When AgLiGeO3 in P212121, orthorhombic is calculated with HSE06 hybrid DFT, the computed band gap is 2.5 eV.
Experiment gives CoTi2 (Fd-3m) at ambient pressure a band gap of 0 eV (a metal, no gap). We ran r2SCAN+SOC on CoTi2 in I4/mmm, tetragonal (under 2 GPa) and found that its computed band gap is 0.0 eV.
When Mo2W2S7Se in P3m1, trigonal (-1.5% (0001) biaxial strain) is calculated with HSE06+D3(BJ) (remark: without LO-TO splitting), the highest zone-center phonon frequency is 508 cm⁻¹.
We ran r2SCAN+rVV10 on RuCaO4 in I41/a, tetragonal and found that its formation energy is -1.8 eV per atom.
We ran PET-OMat-S (machine-learned potential) on Fe2NiGa in F-43m and found that its lowest optical phonon at the zone centre (negative if imaginary) is 207.9 cm⁻¹.
We ran r2SCAN meta-GGA on Pt4Ti3 in I4/mmm, tetragonal and found that its lowest optical phonon at the zone centre (negative if imaginary) is 62.80 cm⁻¹.
When HgMgS2 in P-4m2, tetragonal (-3% [100] uniaxial strain) is calculated with revM06, the computed band gap is 3.5 eV.
When Si4C3Ge in P-43m (at 8 GPa) is calculated with DFT (PBEsol), the density of states within about 0.2 eV of the Fermi level is 0.150 states/eV per atom.